Computed values

We ran HSE06 on the (110) surface of Ge4TeSe3 [Pmn21] (ending in half a plane of Te over Ge, from the bulk band edges) and found that its electron affinity is 3.93 eV.
We ran HSE06 on the (110) facet of orthorhombic CdSiN<sub>2</sub> [Pna2<sub>1</sub>, No. 33] (CdN termination above Cd, from the bulk band edges) and found that its electron affinity is 2.58 eV.
We ran HSE06 on the (102) facet of monoclinic InTa<sub>3</sub>O<sub>9</sub> [P2<sub>1</sub>/m, No. 11] (2 O termination above O, from the bulk band edges) and found that its electron affinity is 3.66 eV.
We ran HSE06 on the (100) facet of monoclinic HgCdO<sub>2</sub> [C2/m, No. 12] (O termination above HgCd, from the bulk band edges) and found that its electron affinity is 4.70 eV.
When the (103) facet of tetragonal SCBO [I-42m, No. 121] (SrCu<sub>2</sub>B<sub>2</sub>O<sub>6</sub> termination above O, from the bulk band edges) is calculated with r2SCAN, the electron affinity is 3.12 eV.
As measured, CsSnCl3 (Pm-3m) has an electron affinity of 3.47 eV (film, IPES aligned with DFT DOS). When the (001) surface of monoclinic CsSnCl3 [P21/c] (ending in Cl over Sn, from the bulk band edges) is calculated with HSE06, the electron affinity is 2.92 eV.
When the (010) facet of orthorhombic Li<sub>3</sub>Sr<sub>2</sub>NbN<sub>4</sub> [Pnnm, No. 58] (a half-occupied layer of N termination above a half-occupied layer of Sr, a half-occupied layer of N and Li<sub>2</sub>Nb, from the bulk band edges) is calculated with HSE06, the electron affinity is 1.53 eV.
We ran r2SCAN+rVV10 on the (010) facet of monoclinic AgGaTeSe [Cc, No. 9] (AgTe termination above GaSe, from the bulk band edges) and found that its electron affinity is 4.54 eV.
When MgO (rocksalt, Fm-3m) is measured, the electron affinity is 0.85 eV (300 K). When the (210) facet of periclase (magnesia) (MgO termination above MgO, from the bulk band edges) is calculated with r2SCAN, the electron affinity is -0.09 eV.
We ran r2SCAN+U on the (01-15) surface of ZnCr2SnO6 [R3] (ending in O over O and CrSn, from the bulk band edges) and found that its electron affinity is 3.73 eV.
We ran HSE06 on the (011) facet of orthorhombic Ba<sub>6</sub>Mg<sub>7</sub>F<sub>26</sub> [Immm, No. 71] (2 F (out of BaF<sub>2</sub>) termination above 2 Mg, from the bulk band edges) and found that its electron affinity is 0.37 eV.
We ran HSE06 on the (0001) surface of HfW2O8 [P-3m1] (ending in O over W, from the bulk band edges) and found that its electron affinity is 4.90 eV.
We ran r2SCAN+rVV10 on the (0001) facet of rhombohedral CaIn<sub>2</sub>As<sub>2</sub> [R-3m, No. 166] (In termination above As, from the bulk band edges) and found that its electron affinity is 3.87 eV.
When the (210) facet of cubic Mg<sub>3</sub>ZnO<sub>4</sub> [P-43m, No. 215] (a half-occupied layer of Mg termination above 2 O, from the bulk band edges) is calculated with HSE06, the electron affinity is 1.90 eV.
We ran r2SCAN on the (110) surface of xenotime YPO4 [I41/amd] (ending in 2 O over YP, from the bulk band edges) and found that its electron affinity is 1.54 eV.
We ran HSE06 on the (100) surface of Sr2LaCu2GaO7 [Ima2] (ending in half a plane of La over 2 O, from the bulk band edges) (remark: The ionisation energy lies outside the usual range, so it may be wrong) and found that its electron affinity is -0.61 eV.